Simulation summary

When CdH₁₂TeO₉ (space group R3, #146) (at 3 GPa) is calculated with PBEsol, the atomic volume is 8.6 Å^3/atom.
When GaAuCu₂Se₄ (space group I4̄2m, #121) (-1% biaxial strain in the (100) plane) is calculated with PET-OMat-S (machine-learned potential), the atomic volume is 22.8 Å^3/atom.
We ran HSE06 on TiRuAl2 (space group F-43m) and found that its atomic volume is 14.1 Å^3/atom.
We ran OFR2 on Zn₅Au (space group Cmmm, #65) and found that its atomic volume is 14.4 Å^3/atom.
In the lab, MoPt2 (Immm) at ambient pressure shows a volume of 14.77 Å³/atom (diffraction). When MoPt2 (space group Immm) (at 8 GPa) is calculated with PBEsol, the atomic volume is 14.5 Å^3/atom.
We ran r2SCAN on Ir₄MnMo₃ (space group Cmmm, #65) (remark: doubtful) and found that its atomic volume is 14.6 Å^3/atom.
When carbon disulfide (CS₂) (space group Pa3̄, #205) (+1.6% biaxial strain in the (001) plane) is calculated with HSE06+D3, the atomic volume is 31.1 Å^3/atom.
We ran BEEF-vdW on Ga₂Co₂Ir₂FeMn (space group P4̄m2, #115) and found that its atomic volume is 13.2 Å^3/atom.
In experiments on Ru (P63/mmc), the volume is 13.57 Å³/atom (diffraction). When Ru (space group Pm-3n) is calculated with PET-OMat-S (machine-learned potential), the atomic volume is 14.2 Å^3/atom.
When Ir₆TaNb (space group P6̄m2, #187) is calculated with PBEsol, the atomic volume is 14.6 Å^3/atom.
We ran PBEsol on AgCuC₄N₆ (space group Amm2, #38) (+2% biaxial strain in the (001) plane) and found that its atomic volume is 14.5 Å^3/atom.
Experiment gives unstrained GaAs (F-43m) a volume of 22.59 Å³/atom (diffraction). We ran PET-OMat-S (machine-learned potential) on SC16 gallium arsenide (space group Pa3̄, #205) (+2.4% biaxial strain in the (001) plane) and found that its atomic volume is 22.7 Å^3/atom.
When In₂PbO₄ (space group Fd3̄m, #227) is calculated with PBEsol, the atomic volume is 15.1 Å^3/atom.
We ran PBEsol on MgPb₄Se₄Te (space group R3m, #160) and found that its atomic volume is 27.8 Å^3/atom.
We ran PBEsol on Ni₇Pd (space group P6̄m2, #187) and found that its atomic volume is 11.0 Å^3/atom.
When Zn₂SSe (space group Cm, #8) (+1% uniaxial strain along [100]) is calculated with r2SCAN, the atomic volume is 21.2 Å^3/atom.